DFT results

* ordered Ga0.2In0.8N (Imm2, #44): r2SCAN V/N 14.7 Å3/atom
* ordered Ba0.5Sr0.5Ni2 (Immm, #71): HSE06 calculated bandgap 0.00 eV
* Tl3TeCl (C2/m, #12): PBEsol hole effective mass (harmonic mean over directions) 0.701 m₀
* Ti3Ga (Pm-3n, #223): PBEsol bulk elastic modulus 127 GPa
* Heusler Co2MnGa, -2% biaxial strain in the (111) plane: PBEsol DOS near EF (about ±0.2 eV) 0.522 states/eV per atom, average Fermi velocity 1.925 10⁵ m/s, spin polarisation in the vicinity of the Fermi level 79.83 %, maximum site-projected spin moment 2.588 μ_B, energy difference ΔE with respect to the unstrained lattice 14.23 meV atom⁻¹, average in-plane stress (tensile positive) -10.59 GPa; vs experiment: unstrained Co2MnGa (L21, Fm-3m): ordered moment = 3 μB (for Mn)
* GaAl4N2P3 (I-4m2), +0.8% biaxial strain in the (001) plane: PET-OMat-S (machine-learned potential) V/N 16.1 Å3/atom
* Al2Tl2SSe3 (P3m1, #156), -1% biaxial strain in the (0001) plane: GW (G0W0 from HSE06) calculated bandgap 0.43 eV
* NbS2 (R-3m, #166), at 1 GPa: r2SCAN+rVV10 V/N 19.7 Å3/atom
* WTi2Ru5 (Fmm2, #42): r2SCAN density 11.35 g/cc, mean NN distance 2.601 angstrom, lattice constant a 5.830 angstrom, b 8.729 angstrom, length of lattice vector c 9.031 angstrom, mean Ti-site bond distance (CN = 12) 2.751 angstrom
* MgScZnPt (P4mm, #99): HSE06 calculated bandgap 0.00 eV
* hcp Ag, +2.25% shear strain between [0001] and [11-20]: r2SCAN lowest zone-center optical phonon frequency (negative if imaginary) 63.06 cm⁻¹
* MgBe2SeS2 (Cc, #9), -2.4% uniaxial strain along [001]: HSE06 d_max from Mg to its first coordination shell 2.529 angstrom, mean transverse normal strain 0.615 %
* Pb3SeTe2 (Immm, #71): HSE06 calculated bandgap 0.97 eV
* CaAl2Se3S (Ccc2, #37): r2SCAN hole effective mass (harmonic mean over directions) 0.671 m₀, highest Γ-point phonon frequency of the simulation cell 483.3 cm⁻¹, mixing energy relative to CaAl2Se4 and CaAl2S4 in the Cccm structure 7.593 meV atom⁻¹
* 1T-PtS2 (P-3m1): LDA (remark: doubtful: it relaxed to a cell whose proportions differ from the given one's by over 8%) lowest zone-center optical phonon frequency (negative if imaginary) 297.1 cm⁻¹
* Co2PdPt5 (I4/mmm, #139): PBEsol DOS near EF (about ±0.2 eV) 1.362 states/eV per atom, spin polarisation in the vicinity of the Fermi level -46.48 %, maximum site-projected spin moment 1.938 μ_B
* GeCu2O4 (C2/c, #15): LDA net magnetic moment μ 0.00 Bohr magnetons per atom
* MnMoF6 (R-3, #148): PBEsol+SOC DOS near EF (about ±0.2 eV) 0.783 states/eV per atom, maximum site-projected spin moment 4.441 μ_B, largest magnitude of the atomic orbital moment μL 0.203 μ_B
* SnZn4Se5 (I-4): HSE06 V/N 25.6 Å3/atom
* Mg2Bi2S4IBr (Cm, #8): PBEsol isotropic aggregate VS 2.142 km/s, Debye temperature derived from elastic moduli 245.3 K
* Sc3In2AlN6 (P-3m1, #164): r2SCAN calculated minimum direct energy gap 2.655 eV
* SrMg2Se3 (Immm, #71): r2SCAN density 4.285 g/cc, mean NN distance 2.757 angstrom, lattice constant a 4.016 angstrom, b 5.920 angstrom, length of lattice vector c 12.16 angstrom, mean Sr-site bond distance (CN = 6) 3.007 angstrom
* LaYSbN2 (I4mm, #107): PBEsol (remark: doubtful: the cell is unstable against strain in DFT) C11 37.12 GPa, C12 144.2 GPa, C13 33.54 GPa, C33 55.34 GPa, C44 5.75 GPa
* chalcopyrite AgGaS2, -1.5% biaxial strain in the (001) plane: r2SCAN calculated minimum direct energy gap 1.563 eV; vs experiment: unstrained AgGaS2 (I-42d): band gap = 2.7 eV (77 K, photoluminescence excitation)
* delta-GaSe, -2% uniaxial strain along [11-20]: r2SCAN+D3(BJ) V/N 24.3 Å3/atom; vs experiment: unstrained GaSe (P63mc): volume = 24.41 Å³/atom (diffraction)
* NaAlTe2 (P-4m2, #115): PBEsol (remark: doubtful) relative permittivity εr (electronic contribution, averaged over directions) 5.667, long-wavelength refractive index n∞ averaged over polarisation directions 2.381
* In3Ga2P3As2 (Imm2, #44), +1% biaxial strain in the (001) plane: MACE-MPA-0+D3(BJ) (machine-learned potential) lowest zone-center optical phonon frequency (negative if imaginary) 53.13 cm⁻¹
* MgCO3 (P321, #150), +2% uniaxial strain along [0001], other dimensions held: PBEsol energy difference ΔE with respect to the unstrained lattice 1.508 meV atom⁻¹, uniaxial normal stress (compression negative) 3.083 GPa
* Pb4GeS4Se (R3m, #160): PBEsol (remark: without LO-TO splitting) ω_max(Γ) 237 cm⁻¹
* AuCu2PSe4 (I-42m, #121), on the lattice of AgCu2PSe4: WC calculated bandgap 0.00 eV
* W2MoSi (Ama2): PET-MAD-S 1.6 (machine-learned potential) (remark: without LO-TO splitting) ω_max(Γ) 324 cm⁻¹
* Mg2CdS3 (Cc, #9), on the lattice of Mg2ZnS3: SCAN0 calculated minimum direct energy gap 4.940 eV